Calculated properties

beta-dicalcium silicate (space group P2₁/c, No. 14)
functional: r2SCAN
G-modulus: 57 GPa
E-modulus: 145 GPa
observed: Ca2SiO4 (phase not stated): Young's modulus = 140 GPa

GeHf₂Te₂ (space group P-3c1, No. 165)
functional: r2SCAN+rVV10
net spin moment: 0.00 Bohr magnetons per atom

ScNbO₄ (scandium niobate) (space group P2/c, No. 13)
functional: HSE06
calculated E_g (direct): 4.90 eV
observed: band gap = 4.8 eV (monoclinic wolframite-type, powder, UV-vis diffuse reflectance)

Ag10GaAl5F28 (space group P-1)
functional: HSE06
calculated E_g (direct): 3.81 eV
calculated electronic band gap E_g with SOC included: 3.67 eV

(100)-oriented O₆P₄S surface (space group P2₁/c, No. 14)
functional: RPBE
RPBE-calculated hydrogen adsorption energy ΔE_H*: 0.90 eV

(11-22)-oriented MgO₆SiW surface (space group P312, No. 149)
functional: r2SCAN
specific surface energy: 0.88 J m⁻²

SrZrO₃ (strontium zirconate) (space group R-3, No. 148)
functional: r2SCAN
cell volume per atom: 15.0 Å³ per atom
observed: SrZrO3 (Pnma): volume = 13.79 Å³/atom (diffraction)

AgAu₁₁Cu₁₀Pd₂ (space group P4mm, No. 99)
functional: r2SCAN
ρ: 14.56 g/cm3
energy relative to the most stable decomposition products: 29 meV atom⁻¹
cohesive energy: 3.71 eV/atom
N(E_F): 0.25 per eV per atom

half-Heusler PdSnZr
functional: r2SCAN
bulk modulus K: 129 GPa

LaMgSn (space group Pnma, No. 62)
functional: r2SCAN
ρ: 5.50 g/cm3
energy relative to the most stable decomposition products: 7 meV atom⁻¹
cohesive energy: 3.67 eV/atom
N(E_F): 0.44 per eV per atom

O₂Y₃ (space group P6₃/mmc, No. 194)
functional: r2SCAN
ω_max(Γ) without LO-TO splitting: 439 cm⁻¹

CaZn(CO3)2 (space group P-4n2)
functional: PBE0
ΔE_f: -1.93 eV/atom

Li4Hg16Zn13Mn2Se32 (space group Cmm2)
functional: r2SCAN+rVV10
remark: the magnetic order is undecided
net spin moment: 0.00 Bohr magnetons per atom

Cu₃S₂Tl (space group P-3m1, No. 164)
functional: r2SCAN+rVV10
ΔE_f: -0.24 eV/atom
observed: Cu3S2Tl (C2/m): formation enthalpy = -159 kJ/mol (298 K, EMF)

(100)-oriented Ba₄CaO₈Te surface (space group Cmmm, No. 65)
functional: r2SCAN+rVV10
remark: the crystal distorts in a learned potential
depth of the valence band maximum below the vacuum level in semilocal DFT: 3.76 eV
electron affinity at the semilocal level: 0.60 eV

NaNb₄S₄Ta₆ (space group P4/mmm, No. 123)
functional: r2SCAN
Wulff-averaged surface energy: 0.70 J m⁻²
surface area fraction of the dominant form on the equilibrium crystal shape: 68 %
flatness of the Wulff construction: 4.48
elongation of the Wulff shape: 1
degree of sphericity of the equilibrium crystal habit: 0.65
formation energy of a 5 nm nanoparticle: -0.498 eV/atom

(211)-oriented BeO₄Rh₂ surface (space group Fd-3m, No. 227)
functional: r2SCAN
remark: may be polar
specific surface energy: 1.76 J m⁻²

ordered CdSnSb₀.₅As₁.₅ (space group C2, No. 5)
functional: r2SCAN+rVV10
ρ: 5.69 g/cm3
energy relative to the most stable decomposition products: 11 meV atom⁻¹
cohesive energy: 2.82 eV/atom

B₁₄Mg₆O₃₀S (space group F23, No. 196)
functional: r2SCAN
remark: with most of the surface rearranged
Wulff-averaged surface energy: 1.12 J m⁻²
flatness of the Wulff construction: 1
elongation of the Wulff shape: 1
degree of sphericity of the equilibrium crystal habit: 0.97
formation energy of a 5 nm nanoparticle: -2.541 eV/atom

Cl₆LuTm (space group C2, No. 5)
functional: r2SCAN
ΔE_f: -2.60 eV/atom

Sc3Zr3Ni2 (space group Cm)
functional: r2SCAN
remark: the magnetic order is undecided
largest local moment: 0.08 μB
magnetization: 0.03 T
absolute spin polarisation at the Fermi level: 7 %
min(E_non-FM) − E_FM: 1.3 meV per magnetic atom

CaHg2 (space group P6/mmm)
functional: r2SCAN
G-modulus: 20 GPa
E-modulus: 53 GPa

(101)-oriented AlPtSm surface (space group Pnma, No. 62)
functional: r2SCAN
vacuum work function: 2.88 eV

BaNd₂O₅Pd (space group P4/mbm, No. 127)
functional: GW (G₀W₀@r2SCAN)
remark: 4f levels left out
calculated bandgap: 4.23 eV

ordered Hf₁.₅Zr₁.₅O₅Se (space group P2₁/c, No. 14)
functional: r2SCAN+rVV10
ρ: 8.23 g/cm3
energy relative to the most stable decomposition products: 19 meV atom⁻¹
cohesive energy: 7.44 eV/atom

ordered Hf₀.₅Ti₀.₅Tc (space group Fm-3m, No. 225)
functional: r2SCAN
mean formation energy of a set of vacancies: 2.21 eV

GaInN₄SnZn (space group I-4, No. 82), neutral Ga-site vacancy, gallium chemical potential at its upper limit
functional: r2SCAN
E_form: 6.57 eV

NiOsTa₆ (space group Pm-3, No. 200)
functional: r2SCAN
ρ: 16.65 g/cm3
energy relative to the most stable decomposition products: 64 meV atom⁻¹
cohesive energy: 7.78 eV/atom
N(E_F): 0.61 per eV per atom

As₂₃GeMoSe₂₃Te₂₄ (space group P1, No. 1)
functional: r2SCAN+rVV10
largest local moment: 1.90 μB
magnetization: 0.00 T
min(E_non-FM) − E_FM: -3 meV per magnetic atom

RbGaSe2 (space group C2/c)
functional: r2SCAN+rVV10
ρ: 4.40 g/cm3
energy relative to the most stable decomposition products: -76 meV atom⁻¹
cohesive energy: 3.46 eV/atom

Ba₃Fe₂O₇ (space group Ccce, No. 68)
functional: r2SCAN+U
ρ: 6.23 g/cm3
energy relative to the most stable decomposition products: 12 meV atom⁻¹

Al₁₄Ca₁₁O₃₂ (space group C2, No. 5)
functional: HSE06
calculated E_g (direct): 4.90 eV